Calculated properties

CuBS2 (space group Cc) was studied in r2SCAN, where its ΔE_f equals -0.4 eV per atom.
Within r2SCAN, the (3 1 -1) facet of Co5Pt2 (space group No. 12) is found to have a surface energy of 1.9 J m-2.
Within r²SCAN with the gap of HSE06, with independent particles, GeSi6Se12S2 (space group I-4) (gap: HSE06, wavelength: 193, period: 100, width: 30, height: 150) is found to have a film RI at 193 nm of 2.34 and an optical constant k of the film at 193 nm of 1.19.
Within isotropic Eliashberg theory in r²SCAN, Tm4PtAl (space group No. 216) is found to have a superconducting transition temperature from isotropic Eliashberg theory of 1.7 K.
Within Boltzmann equation in PET-MAD, on a structure that the potential relaxed and DFT didn't, Cs4Si4Te3Se7 (space group No. 198) (temperature: 300) is found to have a mean relative phonon linewidth at 300 K (BTE, machine-learning potential) of 8.92 %.
ZnGa2GeAs4 (space group I-42m) (temperature: 300) was studied in r2SCAN, where its c-axis lattice thermal conductivity at 300 K from the Boltzmann transport equation with r2SCAN equals 25.28 W/m·K and its increase in κ_L from natural abundance to isotopically pure at 300 K in r2SCAN equals 2.7 %.
Within HSE06, TeO2 (tellurium dioxide) (space group No. 43) is found to have a static ε_r of 17. As measured, TeO2 (P41212) has a static permittivity of 23.4 (single crystal, 298 K).
NbVTe2Cl6O2F8 (space group No. 6) was studied in r²SCAN+rVV10, where its bulk modulus K equals 24 GPa.
Within r²SCAN+rVV10, RhIrS3 (space group No. 148) (temperature: 300) is found to have a lattice contribution to the thermal conductivity at 300 K, maximized over direction (Boltzmann equation, r2SCAN functional) of 24.67 W/m·K, an isotope-pure κ_ph at T = 300 K, averaged over directions (BTE, r2SCAN) of 24.76 W/m·K, a proportion of heat-carrying phonon scattering due to four-phonon interactions in an r2SCAN BTE calculation at 300 K of 2.1 %, a thermal-conductivity-weighted median phonon mean free path at 300 K from r2SCAN BTE calculations of 156.4 nm, a κ_lat along the a axis at 300 K from the phonon Boltzmann equation in r2SCAN of 24.34 W/m·K and a phonon thermal conductivity along b at 300 K from r²SCAN Boltzmann transport calculations of 24.34 W/m·K.
HfMoTe2SeS (space group No. 164) was studied in rev-vdW-DF2, where its volumetric mass density equals 7.24 g cm⁻³, its formation energy with respect to competing phases equals 13 meV/atom and its D(E_F) equals 0.09 per eV per atom.
Within r2SCAN, Mg4Cu4InSn3 (space group No. 215) is found to have a cell volume per atom of 20 Å^3/atom.
Rb4SnO4 (space group No. 142) was studied in r2SCAN, where its cell volume per atom equals 21 Å^3/atom. Experiment gives Rb4SnO4 (P-1) a volume of 22.45 Å³/atom (293 K, diffraction).
Within r2SCAN, LiBa2ReN4 (space group No. 11) is found to have a cell volume per atom of 17 Å^3/atom.
Within r²SCAN+rVV10, Ba4Al4SnSi3 (space group No. 187) is found to have a bulk modulus K of 51 GPa.
Within r2SCAN, Sr2Ge (space group Fm-3m) (temperature: 300) is found to have a c-axis lattice thermal conductivity at 300 K from the Boltzmann transport equation with r2SCAN of 3.62 W/m·K.
Within r2SCAN, GeSi4O2S4 (space group No. 119) is found to have a total magnetic moment per atom of 0.0 μB/atom.
Within r2SCAN, Sn5TeS4 (space group No. 36) is found to have a ΔE_f of -0.4 eV per atom.
The (0 0 1) facet of Ba2Zn (space group No. 139) was studied in r²SCAN+rVV10, where its surface energy equals 0.3 J m-2.
Ba5Co2N4 (space group No. 130) (temperature: 300) was studied in Boltzmann equation in r²SCAN, where its mean relative phonon linewidth at 300 K (r2SCAN) equals 6.7 % and its relative coherence contribution to the lattice thermal conductivity at 300 K (r2SCAN) equals 27 %.
Within r²SCAN+rVV10, Mg2Pd3O8 (space group C2/m) is found to have a total magnetic moment per atom of 0.0 μB/atom.
CaFeF5 (space group No. 14) was studied in r²SCAN+U, where its bulk modulus K equals 56 GPa.
Within a learned potential, on a structure that the potential relaxed and DFT didn't, CaRe4B4 (space group No. 86) is found to have a volume after relaxation with a machine-learning interatomic potential instead of DFT of 12.75 Å^3/atom, a ΔE_f with both energy and relaxation from an ML potential instead of DFT of -0.244 eV per atom and a MLIP energy above competing phases (MLIP-relaxed structure, no DFT relaxation) of 39 meV/atom.
LaTaO4 (lanthanum tantalate) (space group No. 13) was studied in r2SCAN, where its calculated band gap equals 4.6 eV.
Within r2SCAN, post-perovskite calcium tin oxide is found to have a fraction of the positive contribution to thermal expansion canceled by modes with negative Grüneisen parameters at 300 K (r2SCAN) of 0.00 % and a r2SCAN full-QHA average linear CTE at 300 K of 9.4 ×10⁻⁶ K⁻¹.
thortveitite-type indium disilicate was studied in HSE06, where its cell volume per atom equals 12 Å^3/atom. Measurements on it find a volume of 11.89 Å³/atom (300 K, diffraction).
LiNiAl4As2 (space group No. 166) was studied in r2SCAN, where its total magnetic moment per atom equals 0.0 μB/atom.
ZnIn (space group No. 166) was studied in r²SCAN+rVV10, where its spin polarization of the current (negative for minority spin) equals 0.00 %, its rms electron velocity at the Fermi level equals 15.69 10⁵ m/s, its ħω_p (minimum over directions) equals 8.30 eV, its ρλ product equals 8.0 10⁻¹⁶ Ω m², its best-axis ρλ product equals 7.1 10⁻¹⁶ Ω m² and its ρ × λ (worst-case axis) equals 11.0 10⁻¹⁶ Ω m².
ZnPtO3 (space group No. 148) was studied in r2SCAN, where its ΔE_f equals -1.0 eV per atom.
Within r2SCAN, Ba6Sn2NH (space group Fm-3m) is found to have a total magnetic moment per atom of 0.0 μB/atom.
CrH3 (space group R-3c) (wavelength: 193) was studied in HSE06 with independent particles, at long wavelengths, where its static refractive index (HSE06, independent-particle approximation) equals 2.30 and its static birefringence Δn (HSE06, IPA) equals 0.034.
Within r²SCAN+U, Ga2Ti3O7 (space group No. 11) is found to have a calculated band gap of 1.0 eV.
Within r2SCAN, LiPd2P (space group Fm-3m) is found to have a total magnetic moment per atom of 0.0 μB/atom.